| compound | space group | case | measured | theory | remark | result |
|---|---|---|---|---|---|---|
| tetragonal PbZnAg2S4 | I-4, no. 82 | - | - | r2SCAN meta-GGA | without LO-TO splitting | top optical phonon 296 cm⁻¹ |
| hexagonal Fe3Mn | P6_3/mmc, no. 194 | - | - | r2SCAN meta-GGA | without LO-TO splitting | top optical phonon 294 cm⁻¹ |
| tetragonal AuRaSeF | P4/nmm, no. 129 | -1.5% equibiaxial strain in (110), other strain components zero | - | r2SCAN meta-GGA | - | lowest optical phonon at the zone centre (negative if imaginary) -61.53 cm⁻¹ |
| monoclinic AlGaB2P4 | Cm, no. 8 | - | - | PET-MAD-S 1.6 (machine-learned potential) | - | energy of formation -0.37 eV per atom |
| tetragonal In4ZnPd | P4/mmm, no. 123 | - | - | GGA-PBEsol | - | resistivity times mean free path, ρλ (along c) 11.25 10⁻¹⁶ Ω m² |
| cubic Ga4Mn | Im-3m, no. 229 | (111) plane strained biaxially by -1% | unstrained Ga4Mn (cubic PtHg4 type, Im-3m): ordered moment 0.8 μB (for Mn, 1.5 K, neutron powder diffraction) | rVV10 | - | density of states within about 0.4 eV of the Fermi level 0.412 states/eV per atom; largest spin moment on one atom 1.048 μB |
| hexagonal CuNi2Ru | P-6m2, no. 187 | (11-20) plane strained biaxially by -0.5% | - | HSE06 hybrid DFT | - | density of states within about 0.2 eV of the Fermi level 0.624 states/eV per atom; mean Fermi velocity 5.247 10⁵ m/s; energy relative to the unstrained cell 0.613 meV/atom; mean in-plane stress, positive in tension -1.765 GPa |
| cubic CdPd7 | Fm-3m, no. 225 | -2.4% uniaxial strain parallel to [110] | - | r2SCAN meta-GGA | - | lowest optical phonon at the zone centre (negative if imaginary) 86.14 cm⁻¹ |
| tetragonal In3NaP2Te2 | P-4m2, no. 115 | - | - | HSE06 hybrid DFT | - | calculated band gap 1.14 eV |
| tetragonal Sc2CuAuTe4 | I-42m, no. 121 | - | - | PET-OMAD-S+D3(BJ) (machine-learned potential) | without LO-TO splitting | top optical phonon 253 cm⁻¹ |
| monoclinic Au2MgF8 | C2/m, no. 12 | (001) plane strained biaxially by -4.5% | - | DFT-LDA | - | calculated band gap 1.64 eV |
| rocksalt YN | - | - | band gap 1.5 eV | QSGW | - | calculated band gap 1.38 eV |
| monoclinic SnPbCaSrO6 | Pc, no. 7 | - | - | r2SCAN meta-GGA | - | mean distance from Sr to its 8 nearest neighbours 2.664 Å; mean distance from Ca to its 8 nearest neighbours 2.574 Å |
| MgAu2SiTe4 | I-42m | - | - | GGA-PBEsol | - | volume 30.0 Å³ per atom |
| hexagonal Ca3NP | P6_3/mmc, no. 194 | - | Ca3NP (Pm-3m): volume 21.16 Å³/atom (diffraction) | r2SCAN+D4+SOC | - | volume 21.0 Å³ per atom |
| orthorhombic Zn2PbTe3 | Imm2, no. 44 | lattice parameters set to HgZn2Te3 values | - | r2SCAN meta-GGA | without LO-TO splitting | top optical phonon 209 cm⁻¹ |